Computed values

Q: What does MACE-MPA-0 (machine-learned potential) give for Al2Ti in Cmmm (+3.6% shear deformation between [010] and [100])?
A: The total energy per atom referenced to zero strain is 6.057 meV atom⁻¹ and the shearing stress is 3.420 GPa.

Task: estimate the DFT (r2SCAN) result for ordered Sc0.5In0.5N in C2/m.
Answer: unit cell dimension a 16.82 Å, b-axis lattice constant 3.248 Å, cell length c 5.619 Å, volumetric mass density 6.441 g/cm^3, average nearest-neighbor distance 2.275 Å and ∠(a, c) of the conventional cell 108.9 degrees

Task: estimate the PET-MAD-S 1.6 (machine-learned potential) result for Hf2PtNiGe2 in P-4m2 (+1% biaxial strain in the (001) plane) (remark: without LO-TO splitting).
Answer: highest phonon wavenumber at q = 0 (without LO–TO splitting) 236 1/cm

Task: estimate the rev-vdW-DF2 result for Cu3PSb in P-6m2.
Answer: electronic density of states near the Fermi level (within about 0.2 eV) 0.602 states/eV per atom

Q: What does DFT (PBE) give for ordered Ga0.75Al0.25Sb in R3m (uniaxial strain ε = -1% along [0001])?
A: The V/N is 29.9 A^3/atom.

Q: What does BLYP give for ordered AlP0.5As0.5 in R3m?
A: The calculated direct gap E_g,dir is 1.944 eV.

Q: What does PET-OMat-S (machine-learned potential) give for FeNiSbBr in P3m1 (remark: doubtful: it relaxed to a cell whose proportions differ from the given one's by over 8%)?
A: The V/N is 20.2 A^3/atom.

Q: What does DFT-LDA give for ordered Sn0.25Ge0.375Si0.375 in Cm?
A: The electronic density of states near the Fermi level (within about 0.4 eV) is 0.058 states/eV per atom.

Task: estimate the DFT (PBE) result for cubic perovskite BaMoO3 in Pm-3m.
Answer: incompressibility 177 GPa

Q: What does PBE0 give for NiCdCl4 in C2/m (uniaxial strain ε = +1.2% along [010])?
A: The calculated band gap is 5.10 eV.

Task: estimate the DFT (PBEsol) result for SnPbSSe in Pmm2 (+3% shear deformation between [010] and [100]).
Answer: wavenumber of the lowest-lying optical phonon at the Brillouin zone centre (negative if imaginary) 32.31 1/cm

Task: estimate the DFT (r2SCAN) result for cubic TiPbO3 in Pm-3m (under an applied pressure of 8 GPa).
Answer: electron band mass 0.68 m_0

Task: estimate the DFT (PBEsol) result for bcc Nb (under an applied pressure of 3 GPa).
Answer: V/N 17.2 A^3/atom
Measurements on Nb (Im-3m) at ambient pressure find a volume of 18.07 Å³/atom (diffraction).

Task: estimate the PBE+D3(BJ) result for ordered GaSe0.5S0.5 in Pmn21 (remark: doubtful: it includes the strain energy of another functional's geometry).
Answer: E_f -0.55 eV atom⁻¹

Q: What does DFT (PBE) give for MoZrN2 in R-3m?
A: The unit cell dimension a is 3.195 Å, the cell length c is 15.03 Å, the volumetric mass density is 8.073 g/cm^3 and the average nearest-neighbor distance is 2.226 Å.

Q: What does DFT-LDA give for CrTiMoN3 in P3m1 (remark: doubtful: it includes the strain energy of another functional's geometry)?
A: The E_f is -1.38 eV atom⁻¹.